Computed values

Q: What does SevenNet-0 (machine-learned potential) give for Sc3GaO6 in R3?
A: The volume is 11 Å³ per atom.

Q: What does r²SCAN give for Cl1 Rb1 in Fm-3m (with the lattice vectors of CsCl)?
A: The calculated band gap is 5.1 eV.
In the lab, unstrained Cl1 Rb1 (rocksalt, Fm-3m) shows a band gap of 8.2 eV (80 K, direct, Γ15(3/2)-Γ1 interband threshold, optical absorption).

Task: estimate the rVV10 result for a sheet of Bi2Al2As3Br3.
Answer: a-axis length 3.979 Å, b 7.001 Å, ⟨dNN⟩ 2.534 Å and z_max − z_min of the atomic positions 8.109 Å

Q: What does PET-OMat-S (machine-learned potential) give for FeAlNAs in P3m1 (remark: not the ground state)?
A: The softest optical mode frequency at q = 0 (negative if unstable) is 97.34 cm⁻¹.

Task: estimate the GGA-PBEsol result for Bi1 O6 Pb2 Sc1 in Pmm2.
Answer: volume 14 Å³ per atom

Task: estimate the GGA-PBEsol result for ordered Ga2P0.5Sb0.5Bi in I-42m (uniaxial strain ε = +3% along [001]).
Answer: average transverse strain -0.926 %

Q: What does SevenNet-l3i5 (machine-learned potential) give for Fe1 Mn2 Ni1 in P4mm (uniaxial strain ε = +1.5% along [100])?
A: The energy relative to the unstrained structure is 1.984 meV per atom and the σ_uniaxial (tensile > 0) is 3.713 GPa.

Q: What does mBJ give for Ge1 Mg1 O3 in P4mm?
A: The electron effective mass m* is 0.33 mₑ.

Q: What does PET-OMAD-S (machine-learned potential) give for Bi1 Ga1 O3 in R3c ((0001) in-plane biaxial strain of -0.75%)?
A: The volume is 12 Å³ per atom.

Q: What does LDA give for cubic SrTiO3 in Pm-3m (+2% biaxial strain in (001), no Poisson relaxation) (remark: without LO-TO splitting)?
A: The highest-frequency Γ mode without LO–TO splitting is 535 cm⁻¹.
Experiment gives unstrained SrTiO3 (cubic perovskite, Pm-3m) a highest zone-centre phonon of 546 cm⁻¹ (earlier experimental reports).

Q: What does LDA give for Al1 Ir1 Rh2 in P4/mmm (with the lattice vectors of IrCo2Al)?
A: The density of states within about 0.2 eV of the Fermi energy is 0.982 states/eV per atom and the average band velocity magnitude at EF is 3.715 10⁵ m/s.

Q: What does GGA-PBEsol give for an atomically thin sheet of Te8 V1 W1 Zr2 (remark: not the ground state)?
A: The ⟨dNN⟩ is 2.755 Å, the z_max − z_min of the atomic positions is 3.716 Å, the a-axis length is 7.385 Å, the b is 12.71 Å and the average nearest-neighbor distance at the 3-coordinate Te site is 2.793 Å.

Task: estimate the r²SCAN result for B2 LaAg.
Answer: a-axis length 3.816 Å, mass per unit volume 7.373 g/cm³ and ⟨dNN⟩ 3.305 Å
When it is measured, a = 3.814 Å (CsCl type, polycrystal, 298 K, X-ray diffraction).

Task: estimate the LDA result for CsCdI2Br in Fmmm (remark: doubtful).
Answer: directionally averaged hole effective mass (harmonic mean) 1.067 mₑ

Task: estimate the SevenNet-0 (machine-learned potential) result for antiperovskite Ca3SnO in Pm-3m.
Answer: heat of formation -1.7 eV per atom

Q: What does PET-OMat-S (machine-learned potential) give for C14 HfFe2 in P63/mmc (uniaxial ε_[0001] = +2.25%, ε⊥ = 0)?
A: The energy relative to the unstrained structure is 4.794 meV per atom and the σ_uniaxial (tensile > 0) is 4.913 GPa.

Q: What does GGA-PBE give for Zr3TiO8 in Pmm2 (remark: doubtful)?
A: The electron effective mass m* is 2.64 mₑ.

Task: estimate the GGA-PBEsol result for Mg2Cd3Zn3O8 in P3m1 (+1.2% uniaxial strain along [0001]).
Answer: a-axis length 3.339 Å, unit-cell parameter c 22.31 Å, mass per unit volume 5.475 g/cm³, ⟨dNN⟩ 2.007 Å, minimum distance from Zn to its nearest neighbors 1.950 Å and first-shell Zn bond distance (max.) 2.021 Å

Q: What does r²SCAN give for NaLaZr2O6 in Imm2 (+3.6% biaxial strain in the (001) plane)?
A: The volume is 14 Å³ per atom.

Q: What does GGA-PBEsol give for ordered Ga0.2Al0.8As in Cm (uniaxial strain ε = -1% along [001])?
A: The directionally averaged hole effective mass (harmonic mean) is 0.217 mₑ, the energy relative to the unstrained structure is 0.903 meV per atom and the σ_uniaxial (tensile > 0) is -1.247 GPa.

Task: estimate the PBEsol+D3(BJ) result for Au6 Cs4 S5 in P31m ((0001) in-plane biaxial strain of +4.5%) (remark: doubtful: it relaxed to a cell whose proportions differ from the given one's by over 8%).
Answer: calculated min. direct gap 2.061 eV

Task: estimate the GGA-PBE result for Fe1 Pt1 in Pm-3m (remark: not the ground state; without LO-TO splitting).
Answer: highest-frequency Γ mode without LO–TO splitting 160 cm⁻¹

Task: estimate the PBE+U result for Ba3 Hf1 O9 Ti2 in P4/mmm.
Answer: calculated min. direct gap 2.220 eV

Q: What does WC give for O4 Rb4 Sn1 in P-1 (uniaxial strain ε = +3% along [100])?
A: The energy relative to the unstrained structure is 2.202 meV per atom and the σ_uniaxial (tensile > 0) is 1.024 GPa.

Task: estimate the LDA result for trigonal GeSb4Te7 (uniaxial ε_[0001] = +1%, ε⊥ = 0).
Answer: energy relative to the unstrained structure 0.543 meV per atom and σ_uniaxial (tensile > 0) 0.577 GPa

Q: What does r²SCAN give for an atomically thin sheet of Mo1 Nb1 Se4?
A: The density of states within about 0.2 eV of the Fermi energy is 0.534 states/eV per atom.

Task: estimate the HSEsol result for Cr1 N6 Nb1 Ti4 in P-3m1.
Answer: maximum atom-resolved spin moment 2.613 Bohr magnetons

Q: What does r2SCAN+D3(BJ) give for Mo3 S7 Ta1 Te1 in Cm ((100) in-plane biaxial strain of -0.5%)?
A: The density of states within about 0.4 eV of the Fermi energy is 0.238 states/eV per atom, the energy relative to the unstrained structure is 0.879 meV per atom and the average in-plane stress (tensile positive) is -1.283 GPa.

Task: estimate the GGA-PBEsol result for Ni1 Pt2 Re1 in P4/mmm (with the lattice vectors of FePt2Ni).
Answer: ⟨dNN⟩ 2.632 Å and average nearest-neighbor distance at the 12-coordinate Re site 2.653 Å

Task: estimate the r²SCAN result for bcc Mo.
Answer: elastic stiffness coefficient c44 107.5 GPa
In the lab, Mo (Im-3m) shows a C44 of 109.2 GPa (bcc, 298 K).

Q: What does GGA-PBE give for Pb2Sn2SeSTe2 in Pm (+1% biaxial strain in the (001) plane, other dimensions held) (remark: doubtful)?
A: The electron effective mass m* is 0.18 mₑ.

Q: What does r²SCAN give for HfRh3 in Pm-3m?
A: The density of states within about 0.2 eV of the Fermi energy is 0.788 states/eV per atom and the average band velocity magnitude at EF is 4.714 10⁵ m/s.